compound & space group & case & method & remark & result & measured \\
\hline
SrLa$_2$Ta$_2$N$_6$ & No. 139 & - & the study of doping limits (r²SCAN, against HSE06's band edges) & - & n-type pinning energy below the CBM 0.124 eV; E$_{pin}$(p-type) − E$_{VBM}$ 1.09 eV & - \\
W2Mo3 & I4/mmm & (001) surface & learned potential, on a structure that it relaxed and DFT didn't & - & MLIP adsorption energy of CO at the MLIP-relaxed geometry, without DFT relaxation -2.41 eV & - \\
ZnBe3Te4 & P-43m & - & r²SCAN & - & cell volume per atom 24.1 A^3/atom & - \\
YSbSe$_3$ & No. 11 & - & HSE06+D3 & - & formation enthalpy -1.21 eV per atom & - \\
YCu$_4$Au$_8$ & No. 139 & - & r²SCAN & - & density 14.73 g/cm^3; decomposition energy (negative if stable) -5 meV per atom; energy of cohesion 3.88 eV per atom; DOS at E$_F$ 0.29 per eV per atom & - \\
CdCu2GeS3Se & Cm, monoclinic & - & HSE06 & - & cell volume per atom 20.9 A^3/atom & - \\
AZTS & No. 121 & - & HSE06 & - & calculated bandgap energy 1.35 eV & - \\
CsHg2Br5 & P21/m & - & r²SCAN & - & cell volume per atom 36.7 A^3/atom & volume = 35.19 Å³/atom (diffraction) \\
RbPd4S2 & Cmmm & - & r²SCAN & the magnetic order is undecided & net spin moment 0.04 μB/atom & - \\
CuTa$_3$O$_8$ & No. 12 & - & HSE06 & - & calculated bandgap energy 2.55 eV & - \\
Ti4Zn3Ga & Pmmm & (112) surface, slab: large & RPBE & - & DFT-RPBE OH adsorption energy -1.76 eV & - \\
La$_4$Ir$_6$O$_{19}$ & No. 197 & neutral O vacancy defect & PBEsol & - & vacancy-induced change in total magnetic moment 0.00 Bohr magnetons & - \\
D023 Pd$_3$Tl (114) surface & - & - & r²SCAN & - & electron work function 4.67 eV & - \\
dibarium trisilicate (102) surface & No. 4 & - & r²SCAN & - & specific surface energy 0.79 J/m2 & - \\
monoclinic strontium monoaluminate (10$\bar{1}$) surface & - & - & the study of adsorption in HSE06 (starting from r²SCAN's structures) & at this coverage & HSE06 ΔE$_{ads}$(H) 0.76 eV & - \\
Th$_2$In (332) surface & No. 140 & - & r²SCAN+rVV10 & - & specific surface energy 1.34 J/m2 & - \\